full-Heusler Co₂GaV by rev-vdW-DF2 -> volume 12 Å³/atom; vs measured: volume 12.08 Å³/atom (diffraction)